At the WC level, Nb7Fe6 mu phase shows an electronic density of states near the Fermi level (within about 0.4 eV) of 1.163 states/eV per atom, a spin polarization P close to the Fermi level of -13.60 % and a largest single-site spin moment (m_max) of 1.086 μB. At the r2SCAN level, rhombohedral Ba2SrWO6 (R-3, No. 148) shows a V/N of 15.9 Å³/atom. According to PET-OMAD-S (machine-learned potential), trigonal Ta3B2Si (P-3m1, No. 164) has a heat of formation of -0.49 eV per atom. According to Stillinger-Weber (force field), trigonal HgZn3Se2Te2 (P3m1, No. 156) (+3% (0001) biaxial strain) has a V/N of 27.4 Å³/atom. According to LDA, CoPtCu2 (Cmmm) has a magnetization M of 0.50 μ_B/atom. According to PBE, NbTaV2O8 (Pmmm) has an electronic density of states near the Fermi level (within about 0.4 eV) of 0.519 states/eV per atom, a spin polarization P close to the Fermi level of 69.68 % and a largest single-site spin moment (m_max) of 1.584 μB. At the PBE level, orthorhombic HgGeSe2 (Pmn2_1, No. 31) (-1.2% (001) biaxial strain) (remark: doubtful: it relaxed to a cell whose proportions differ from the given one's by over 8%) shows a V/N of 25.8 Å³/atom. At the LDA (VWN) level, a two-dimensional crystal of InSe (uniaxial strain of +2% parallel to the shortest primitive vector) shows a conduction-band effective mass of 0.31 m_e. At the PET-OMat-S (machine-learned potential) level, orthorhombic PtNi3 (Pmmm, No. 47) (+2.4% strain applied along the [010] axis) shows a V/N of 12.2 Å³/atom. According to Stillinger-Weber (force field), greenockite (CdS) (+6.75% [11-20]/[0001] shear strain) (remark: without LO-TO splitting) has a top zone-centre optical mode of 387 cm^-1. When CdS (F-43m) is measured, the highest zone-centre phonon is 246 cm⁻¹ (film, 4.1 nm, 100 K, in situ resonant Raman). According to PET-OMat-S (machine-learned potential), a two-dimensional crystal of WMoSe4 (uniaxial strain of +2.4% parallel to the shortest primitive vector) has a strain-induced change in total energy of 5.126 meV per atom and a 2D uniaxial stress σ (positive in tension) of 2.088 N/m. According to HSE06, orthorhombic WMoO6 (Pmc2_1, No. 26) has a calculated electronic band gap of 2.63 eV. At the PBEsol level, Mg4TeO7 (F-43m) (remark: doubtful) shows a reciprocal of the direction-averaged inverse hole effective mass of 2.115 m_e. At the PBE level, rhombohedral IrCo3Si4 (R3, No. 146) (-3% (0001) biaxial strain) shows a softest optical mode frequency at q = 0 (negative if unstable) of 144.8 cm^-1. At the r2SCAN level, orthorhombic Hg2SSe (Amm2, No. 38) (at a pressure of 1 GPa) shows a calculated electronic band gap of 0.00 eV. At the PBEsol level, orthorhombic Al4PAs2Sb (Pmm2, No. 25) (+3% (001) biaxial strain) (remark: doubtful) shows a mean clamped-ion dielectric constant of 10.42 and a n_avg (long-wavelength limit, mean over directions) of 3.228.